Calculated properties

1. B4O12Si3 (Cmc2_1): DFT-r2SCAN calculated min. direct gap 6.80 eV
2. francium cesium telluride FrCsTe (Pnma): DFT-HSE06 calculated min. direct gap 2.36 eV
3. CsBaBiThO6 (F-43m): DFT-HSE06 calculated min. direct gap 3.38 eV
4. sodium lithium aluminum fluoride Na2LiAlF6 (Fm-3m): DFT-r2SCAN calculated min. direct gap 7.81 eV
5. IO4Ta2Te (Pm): DFT-HSE06 calculated min. direct gap 0.82 eV
6. zinc iridium telluride Zn3Ir4Te9 (R3): DFT-HSE06 calculated min. direct gap 0.63 eV
7. magnesium beryllium fluoride MgBeF4 (Cmcm): PBE0 calculated min. direct gap 10.34 eV, D_calc 2.80 g/cm3, energy relative to competing phases 38 meV/atom
8. beryllium hydride BeH2 (C222): DFT-HSE06 calculated min. direct gap 6.64 eV, D_calc 0.79 g/cm3 [observed: BeH2 (amorphous): density 0.65 g/cm³ (298 K)]
9. BaAl2H8 (R-3m): DFT-HSE06 calculated min. direct gap 5.18 eV
10. thallium mercury chloride TlHgCl3 (Pnma): r2SCAN+rVV10 calculated min. direct gap 2.76 eV [observed: band gap 2.74 eV (single crystal, 292 K, optical absorption edge)]
11. NNaO3 (Cmcm): DFT-HSE06 calculated min. direct gap 5.16 eV
12. LiNOSi (Iba2): DFT-HSE06 calculated min. direct gap 7.20 eV
13. α-Cl3Mo, treated as non-magnetic: r2SCAN+D4 calculated min. direct gap 0.12 eV
14. spinel MgSc2Se4 (Fd-3m): DFT-HSE06 calculated min. direct gap 2.02 eV [observed: band gap 2.3 eV (powder, optical absorption)]
15. O2-CoLiO2: DFT-HSE06 calculated min. direct gap 4.31 eV
16. MnFeSiO4 (Cmc21): DFT-HSE06 calculated min. direct gap 2.10 eV, D_calc 4.56 g/cm3 [observed: MnFeSiO4 (olivine, Pnma): density 4.249 g/cm³ (298 K, X-ray diffraction)]
17. cesium calcium scandium iodide Cs2CaScI6 (P6_3/mmc): DFT-HSE06 calculated min. direct gap 1.36 eV
18. BrNSr2 (R-3m): DFT-HSE06 calculated min. direct gap 2.90 eV
19. T′-CuNd2O4: DFT-HSE06 (remark: 4f levels left out) calculated min. direct gap 2.78 eV
20. barium titanium sulfide Ba3TiS5 (I4/mcm): DFT-HSE06 calculated min. direct gap 2.21 eV
21. lithium lanthanum telluride LiLaTe2 (P3m1): DFT-HSE06 calculated min. direct gap 2.78 eV
22. potassium sodium gold oxide KNa2AuO2 (Pnnm): DFT-PBE calculated min. direct gap 2.06 eV
23. Y2Mg7S10 (Cm): DFT-HSE06 calculated min. direct gap 3.09 eV, D_calc 2.95 g/cm3, energy relative to competing phases 32 meV/atom
24. ClI2Re3S3 (P-1): DFT-PBE calculated min. direct gap 1.61 eV